Task: estimate the BLYP result for V substituting for Ta in TaNbO5 [P2/m] (1 in 4) (remark: doubtful: it includes the strain energy of another functional's geometry).
Answer: ΔE_sub 2.77 eV

Task: estimate the vdW-DF result for a neutral Se vacancy (site 1 of 4) in TaSSe [P3m1] (36-atom cell) (remark: doubtful).
Answer: N(E) within ~0.4 eV of EF 0.615 states/eV per atom

Q: What does PBEsol give for a neutral Al vacancy defect in GaAlBi2 [P3m1] (periodic cell with 36 atoms)?
A: The N(E) within ~0.4 eV of EF is 0.244 states/eV per atom.

Q: What does TASK give for zinc-blende BP [F-43m]?
A: The computed energy gap is 1.47 eV.
Measurements on it find a band gap of 2.0 eV (zinc blende).

Q: What does PBEsol give for a (11-20) slab of Cd2SSe [P3m1] (8.4 Å thick)?
A: The E_vac − E_CBM is 4.27 eV.

Task: estimate the PBE+D3(BJ) result for BiSbSe2Te [R3m].
Answer: a 4.166 Å, length of lattice vector c 28.72 Å, ρ_calc 7.114 g/cm3, mean nearest-neighbor separation 2.903 Å and mean interlayer distance 9.573 Å
Experimentally, it has a = 4.16, c = 29.41 Å (powder XRD of crushed crystals).

Q: What does PBE+D3(BJ) give for AlIn3O6 [R3] (remark: doubtful: it includes the strain energy of another functional's geometry)?
A: The ΔEf is -1.91 eV atom⁻¹.

Q: What does PET-MAD-S 1.6 (machine-learned potential) give for a (110) slab of NaSi2N3 [Cmc2_1] (9.5 Å thick)?
A: The surface energy is 1.55 J/m2.

Q: What does r2SCAN give for substitutional Te on the P site in zinc-blende gallium phosphide [F-43m] (1 out of 27)?
A: The ΔE_sub is 1.83 eV.

Q: What does r2SCAN give for Mg2SnZnO4 [Cmmm]?
A: The ΔEf is -1.89 eV atom⁻¹.

Task: estimate the PET-MAD-S 1.6 (machine-learned potential) result for Cu2GeSe3 (copper germanium selenide) [Cc].
Answer: mean atomic volume 21.6 A^3/atom
Experimentally, it has a volume of 21.48 Å³/atom (293 K, diffraction).

Task: estimate the LDA result for a 2D slab of GeSb2Se2Te2 [R3m] (2 layers thick) (remark: doubtful).
Answer: E_vac − E_CBM 4.73 eV

Task: estimate the PBE result for the (100) surface of GaAl4As5 [Imm2] (8.1 Å film).
Answer: IP 5.29 eV

Task: estimate the PBEsol+D3(BJ) result for a 2D slab of ZnGeCl6 [C2] (2 layers thick).
Answer: E_vac − E_CBM 5.07 eV

Task: estimate the rev-vdW-DF2 result for the (110) surface of Ta2MoCo [Fm-3m] (8.9 Å film).
Answer: E_vac − EF 4.82 eV

Q: What does PET-MAD-S 1.6 (machine-learned potential) give for Na3Pb2 [Cmmm]?
A: The mean atomic volume is 30.8 A^3/atom.